Computed values

Within GFN1-xTB (tight binding), 3R-NbSe2 (R3m) (-1% biaxial strain in the (0001) plane) (remark: doubtful: it relaxed to a cell whose proportions differ from the given one's by over 8%) is found to have a V/N of 17.4 Å³ per atom. In the lab, unstrained NbSe2 (R3m) shows a volume of 21.62 Å³/atom (diffraction).
Within MS-PBEl, LaPt2Zn3 intermetallic (P6/mmm, #191) is found to have a V/N of 18.0 Å³ per atom.
Sc6CoNi3Zn2 (I4mm) (-0.8% biaxial strain in the (001) plane) was studied in MACE-MPA-0 (machine-learned potential), where its V/N equals 16.6 Å³ per atom.
AsIn4NP2 (Pmm2, #25) was studied in HSE06, where its V/N equals 23.3 Å³ per atom.
Within PBEsol+U, CaSc2HfO6 (calcium scandium hafnium oxide) (R-3, #148) is found to have a V/N of 13.8 Å³ per atom.
ScGe (Cmcm) was studied in BEEF-vdW, where its V/N equals 19.3 Å³ per atom.
BaO2 (barium oxide) (Cmcm, #63) was studied in SevenNet-l3i5 (machine-learned potential), where its V/N equals 21.8 Å³ per atom. When BaO2 (I4/mmm) is measured, the volume is 16.33 Å³/atom (diffraction).
Within MACE-MPA-0 (machine-learned potential), WRu2Ni (P4/mmm) (-1% uniaxial strain along [001]) is found to have a V/N of 13.5 Å³ per atom.
CrCu2Pd intermetallic (P4/mmm, #123) was studied in MACE-MPA-0 (machine-learned potential), where its V/N equals 13.7 Å³ per atom.
KIrS2 (potassium iridium sulfide) (R3m, #160) was studied in PBEsol, where its V/N equals 19.7 Å³ per atom.
Within optB88-vdW, Ru6AlSi (ruthenium aluminum silicide) (P4/mmm, #123) is found to have a V/N of 13.8 Å³ per atom.
ordered Sn0.375Si0.375Ge0.25 (Cm, #8) was studied in PET-MAD-S 1.6 (machine-learned potential), where its V/N equals 26.2 Å³ per atom.
fluorite-type AuIn2 was studied in PBEsol, where its V/N equals 23.2 Å³ per atom. In experiments on it, the volume is 22.91 Å³/atom (diffraction).
Within PBEsol, CaPdZn (Imma) is found to have a V/N of 18.4 Å³ per atom.
Within MACE-MPA-0 (machine-learned potential), NaLiCdO2 (sodium lithium cadmium oxide) (P3m1, #156) is found to have a V/N of 12.9 Å³ per atom.
Within r2SCAN+rVV10, CaZnGe (calcium zinc germanide) (Cmcm, #63) is found to have a V/N of 21.3 Å³ per atom.
Within r2SCAN+rVV10, Hf2S2Se4Ti (C2, #5) is found to have a V/N of 23.4 Å³ per atom.
CuIr3 intermetallic (Cmmm, #65) (under uniaxial strain of +2.4% in the [100] direction) was studied in PET-OMat-S (machine-learned potential), where its V/N equals 14.2 Å³ per atom.
Within PET-OMat-S (machine-learned potential), NbWSi (Pnma) is found to have a V/N of 15.8 Å³ per atom.
Within PET-OMat-S (machine-learned potential), ScNiCu intermetallic (Imma, #74) is found to have a V/N of 14.3 Å³ per atom.
BaPtAs (P-6m2) was studied in HSE06, where its V/N equals 26.0 Å³ per atom.
Y2AlSi2 (yttrium aluminum silicide) (C2/m, #12) was studied in r2SCAN-L, where its V/N equals 20.2 Å³ per atom. Measurements on Y2AlSi2 (Immm) find a volume of 20.17 Å³/atom (diffraction).
As2In6PSb3 (C2, #5) was studied in PBEsol, where its V/N equals 30.7 Å³ per atom.
NbWHfC3 (niobium tungsten hafnium carbide) (P3m1, #156) was studied in r2SCAN+rVV10, where its V/N equals 14.1 Å³ per atom.